HSEsol predicts that Cs$_4$CdHgBr$_2$ in Amm2, No. 38 has a calculated E$_{gap}$ of 0.0 eV. DD-RSH-CAM gives MgCd$_5$S$_4$Se$_2$ in Cm, No. 8 a calculated E$_{gap}$ of 2.8 eV. When BiNbO4 (Pnna) is measured, the optical gap is 3.08 eV (at an unstated temperature, by diffuse reflectance, on a polycrystal). GW (G0W0 from r²SCAN) predicts that BiNbO$_4$ in P2/c, No. 13 has a calculated E$_{gap}$ of 3.2 eV. PBEsol0 gives NaCuHgSnSSe$_3$ in P1, No. 1 a calculated E$_{gap}$ of 1.5 eV. HSE12 predicts that VCu3 in Pm-3m has a calculated E$_{gap}$ of 0.0 eV. r²SCAN+D3(BJ) predicts that Hf$_2$PtS$_6$ in P$\bar{3}$m1, No. 164 has a calculated E$_{gap}$ of 1.0 eV. r²SCAN predicts that LuAlNb$_2$O$_8$ in Cm, No. 8 has a calculated E$_{gap}$ of 3.6 eV. HSE gives BeCu$_2$SnSeS$_3$ in P1, No. 1 (at p = 10 GPa) a calculated E$_{gap}$ of 2.0 eV. HSE gives Al$_4$BP$_5$ in R3m, No. 160 a calculated E$_{gap}$ of 2.0 eV. HISS+SOC gives Rb$_2$AuH$_5$ in I4mm, No. 107 ((001) plane strained biaxially by +1.2%) a calculated E$_{gap}$ of 2.9 eV. HSE gives NbIrP in P$\bar{6}$2m, No. 189 a calculated E$_{gap}$ of 0.0 eV. Measurements on CuGaO2 (phase not stated) find an optical gap of 3.6 eV (direct absorption edge, at F and L points). r²SCAN predicts that 2H-CuGaO$_2$ in P6$_3$/mmc, No. 194 has a calculated E$_{gap}$ of 1.3 eV. HSE predicts that wurtzite-stannite MnCu$_2$SiS$_4$ has a calculated E$_{gap}$ of 2.5 eV. HSE gives Cd$_6$Se$_4$TeS in Cm, No. 8 (keeping the Hg$_6$Se$_4$TeS lattice) a calculated E$_{gap}$ of 1.2 eV. HSE gives Sr2CaS3 in P-3m1 a calculated E$_{gap}$ of 3.4 eV. As measured, Al0.6Ga0.4N (alloy, wurtzite, P63mc) has a band gap of 4.72 eV (film, 295 K, optical transmission). DD-r²SCANH predicts that Ga$_2$Al$_3$N$_5$ in Imm2, No. 44 has a calculated E$_{gap}$ of 4.8 eV. HSE gives Mg$_2$Zn$_3$CdS$_2$Se$_4$ in P1, No. 1 (-4.5% (100) biaxial strain, out-of-plane dimension fixed) a calculated E$_{gap}$ of 3.0 eV. DFT-LDA gives ScTiZr$_6$Cu$_4$ in I4mm, No. 107 ((001) plane strained biaxially by -1.2%) a calculated E$_{gap}$ of 0.0 eV. DFT-LDA predicts that La$_6$In$_2$NO in Fm$\bar{3}$m, No. 225 has a calculated E$_{gap}$ of 0.0 eV. r²SCAN+SOC predicts that CoPtGe in F$\bar{4}$3m, No. 216 (keeping the RhPtGe lattice) has a calculated E$_{gap}$ of 0.0 eV. GW (G0W0 from r²SCAN) predicts that Cu$_2$InBTeSe$_3$ in P1, No. 1 has a calculated E$_{gap}$ of 1.2 eV. Experimentally, unstrained ZnCN2 (I-42d) has a band gap of 4.32 eV (indirect gap). B3LYP predicts that ZnCN$_2$ in R$\bar{3}$m, No. 166 ((11$\bar{2}$0) plane strained biaxially by -0.8%) has a calculated E$_{gap}$ of 3.6 eV. HSEsol gives SrCaZnGa in F$\bar{4}$3m, No. 216 (keeping the SrCaMgGa lattice) a calculated E$_{gap}$ of 0.0 eV. RS-DDH predicts that Ba$_6$ZrTe$_3$Se$_5$ in Fmm2, No. 42 has a calculated E$_{gap}$ of 2.7 eV. When unstrained Mg2Si (antifluorite, Fm-3m) is measured, the band gap is 0.77 eV (0 K). HSE gives Mg$_2$Si in Fm$\bar{3}$m, No. 225 ((111) plane strained biaxially by +2%) a calculated E$_{gap}$ of 0.5 eV. GGA-PBEsol predicts that Cs$_3$KLi$_2$P$_2$ in Pm, No. 6 has a calculated E$_{gap}$ of 1.0 eV. SCAN0 gives Ag$_2$InGaS$_4$ in I$\bar{4}$, No. 82 a calculated E$_{gap}$ of 2.7 eV. HSE gives KClF$_2$ in C2/m, No. 12 (remark: doubtful: it relaxed to a cell whose proportions differ from the given one's by over 8%) a calculated E$_{gap}$ of 5.3 eV. RS-DDH predicts that Zn2PBr in I-42d (-1.5% uniaxial strain along [001]) has a calculated E$_{gap}$ of 3.0 eV. evGW@r²SCAN predicts that BeZnSe$_2$ in Pmn2$_1$, No. 31 has a calculated E$_{gap}$ of 3.6 eV. GGA-PBEsol predicts that AgCu$_2$Al$_4$ in I4/mmm, No. 139 (keeping the RhCu$_2$Al$_4$ lattice) has a calculated E$_{gap}$ of 0.0 eV. r²SCAN+rVV10 predicts that post-perovskite CaPtO$_3$ has a calculated E$_{gap}$ of 1.6 eV.